Calculated properties

Formula; Symmetry; Theory; Calculated bandgap energy [eV]; measured
cubic RuRh3; Pm-3m; r²SCAN; 0.00; -
orthorhombic barium digermanate; Cmce; an optimally tuned hybrid with spin-orbit coupling; 4.91; -
cation-ordered wurtzite Zn3WN4; -; an optimally tuned hybrid with spin-orbit coupling; 3.87; band gap 4.0 eV (powder, diffuse reflectance)
triclinic Bi8In3IrTa3SbO28; P1; HSE06; 2.31; -
orthorhombic Y2GeO4S; Pbcm; HSE06; 3.38; -
orthorhombic Pb2HfS4; Pbam; r²SCAN+rVV10; 1.42; -
Pb2V2O7; C2/m; HSE06; 3.35; -
orthorhombic CaAg5Al7; Imm2; r²SCAN; 0.00; -
Ba2PbGe2O7; P-1; HSE06; 4.68; -
orthorhombic Sr3Hf2O7; Ccce; HSE06; 5.69; -
orthorhombic Cs5Th10Ga24; Pmm2; r²SCAN+rVV10; 0.00; -
tetragonal ZrIrPt2; P4/mmm; r²SCAN; 0.00; -
rhombohedral Cs3Ir2H9; R-3c; HSE06; 3.64; -
tetragonal K2MgHfS4; I-42m; HSE06; 3.91; -
Si; P-31m; r²SCAN; 0.89; Si (Fd-3m): band gap 1.11 eV (298 K)
tetragonal Mn2FeCr5N8; P4/mmm; HSE06; 0.00; -